DFT results

- orthorhombic TiAl2(010) surface [Pmmn, #59], 9.4 Å thick: WC WF 4.02 eV
- hexagonal YSi2 [P6/mmm, #191], Mg dopant on an Y site, sublattice concentration 1/8: r2SCAN meta-GGA lattice parameter along the a axis 4.082 angstrom, unit-cell parameter c 3.949 angstrom, average bond length at the dopant site (12 nearest neighbors) 3.049 angstrom, ΔV_atom/V_atom -0.809 %
- orthorhombic ordered In0.5Al0.5S [Pnma, #62], neutral S vacancy defect (3-fold site), 32-atom simulation cell, with respect to the elemental phases: rVV10 defect formation enthalpy ΔHf 3.84 eV
- rhombohedral Cr2Ti3CN4 [R3m, #160], vanadium dopant on a Ti site (site 3 of 3), sublattice concentration 1/12: DFT (PBEsol) energy of substitution 1.23 eV
- tetragonal Fe4AlSi3 [P4/mmm, #123], Zn dopant on an Al site, sublattice concentration 1/4: PET-OMat-S (machine-learned potential) energy of substitution 1.41 eV
- monoclinic NiPtSn [P2_1/m, #11]: DFT-LDA electronic DOS in a window of about ±0.4 eV centered on the Fermi energy 0.622 states/eV per atom
- monoclinic Ni2PdSn4 [C2/m, #12]: r2SCAN+rVV10 electronic DOS in a window of about ±0.4 eV centered on the Fermi energy 0.334 states/eV per atom
- CsOsF6 [R-3m]: DFT (PBEsol) cell volume per atom 18.6 Å3/atom
- rhombohedral Ba2La2CoTe2O12 [R-3, #148]: r2SCAN meta-GGA electron effective mass m* 3.66 m_0
- tetragonal V4PdS8 [I-4m2, #119], neutral S vacancy defect (3-fold site), calculated in a cell of 26 atoms: r2SCAN meta-GGA (remark: doubtful: the cell, or its vacuum, may be too small for this result) electronic DOS in a window of about ±0.4 eV centered on the Fermi energy 0.711 states/eV per atom
- half-Heusler TaCoSn [F-43m, #216]: PET-OMat-S (machine-learned potential) lowest ω_opt(Γ) (< 0 if imaginary) 173.1 cm⁻¹
- Fe3Al2Si3 [P-1]: HSE06 hybrid DFT calculated widest band gap in the vicinity of the Fermi level 0.991 eV, calculated E_LUMO − E_HOMO 0.991 eV [observed: band gap 0.18 eV (polycrystal, Arrhenius plot of resistivity)]
- hexagonal CdO(10-10) surface [P6_3/m, #176], 19.7 Å thick: r2SCAN meta-GGA ionisation energy 5.16 eV
- rhombohedral Ag5PdAl9 [R3, #146]: PET-MAD-S 1.6 (machine-learned potential) formation enthalpy -0.09 eV/atom
- tetragonal MgScZr [P4/nmm, #129], neutral Sc-on-Zr antisite defect, calculated in a cell of 24 atoms: DFT (PBEsol) electronic DOS in a window of about ±0.4 eV centered on the Fermi energy 0.964 states/eV per atom
- MgHf2Zr2N5 [Cm]: MS-B86bl (remark: doubtful: it includes the strain energy of another functional's geometry) formation enthalpy -1.56 eV/atom
- orthorhombic BaMo2F8 [Immm, #71]: DFT (PBEsol) (remark: not the ground state; doubtful) hole effective mass (harmonic mean over directions) 2.641 m_0
- rhombohedral MgGa2HfO6 [R3, #146], neutral O vacancy defect (site 2 of 2), 40-atom simulation cell, with respect to the elemental phases: HSE06 hybrid DFT (remark: doubtful: it includes the strain energy of another functional's geometry) defect formation enthalpy ΔHf 5.08 eV
- tetragonal NiBi4(100) surface [P4/nbm, #125], 13.0 Å thick: SG4 (remark: doubtful: it includes the strain energy of another functional's geometry) surface energy σ 0.54 J/m^2
- cubic RuCoGaGe(110) surface [F-43m, #216], 10.4 Å thick: HSE06 hybrid DFT calculated band gap Eg 0.00 eV
- rhombohedral SrTa3O6 [R3m, #160], neutral Sr vacancy defect, calculated in a cell of 50 atoms: DFT (PBEsol) electronic DOS in a window of about ±0.4 eV centered on the Fermi energy 0.426 states/eV per atom
- VRh3 [Pm-3m], (311) surface, 4.5 Å film: r2SCAN+D3(BJ) electronic DOS in a window of about ±0.2 eV centered on the Fermi energy 0.768 states/eV per atom
- tetragonal SrPtAl6 [P4/mmm, #123], Cu dopant on a Pt site, sublattice concentration 1/4: r2SCAN+SOC electronic DOS in a window of about ±0.4 eV centered on the Fermi energy 0.263 states/eV per atom
- HfVSn2O8 [Immm]: DFT (PBEsol) net magnetic moment μ 0.08 μ_B/atom